Computed values

[the free ion's multiplets] ytterbium oxychloride (P2_13, #198): free-ion μ_eff of the f ion at 300 K = 4.5 Bohr magnetons
[DFT (r2SCAN)] Pd8Mg5Tm3 (Pm-3m, #221) (remark: 4f moments left out): net magnetic moment μ = 0.0 μB per atom
[DFT (LDA)] hexagonal CsNiF3 (P63/mmc), compare: structure: volume in the local-density approximation = 15.82 A^3/atom, LDA formation energy = -2.277 eV atom⁻¹, maximum atomic moment m_max within the LDA = 1.58 Bohr magnetons; vs lab value: volume = 17.60 Å³/atom (diffraction)
[DFT (r2SCAN)] CuMgSi (Pnma, #62): ρ_calc = 4.24 g/cm^3, energy relative to competing phases = 46 meV per atom, cohesive energy (E_coh) = 3.57 eV atom⁻¹, total density of states (TDOS) at E_F = 0.31 per eV per atom
[HSEsol] InCuRb2Br6 (P2_1, #4): net magnetic moment μ = 0.0 μB per atom
[r2SCAN+rVV10] Ca(OH)2 (C2/c): ρ_calc = 2.59 g/cm^3, energy relative to competing phases = 13 meV per atom, cohesive energy (E_coh) = 4.56 eV atom⁻¹; vs lab value: Ca(OH)2 (P-3m1): cohesive energy = 2097.9 kJ/mol, or 4.3487 eV per atom (298.15 K, enthalpy of atomisation at 298 K); Ca(OH)2 (portlandite, P-3m1): density = 2.3 g/cm³
[r2SCAN+rVV10] potassium hexafluorohafnate (P4/mnc, #128): net magnetic moment μ = 0.0 μB per atom
[hybrid DFT (HSE06)] Mo2LuCsO8 (P-3m1, #164): heat of formation = -2.5 eV atom⁻¹